Ba4OI6 (P63mc): theory against experiment

Volume: calculated: r²SCAN+rVV10 39.27 Å³/atom | measured: 38.89 Å³/atom (150 K, diffraction)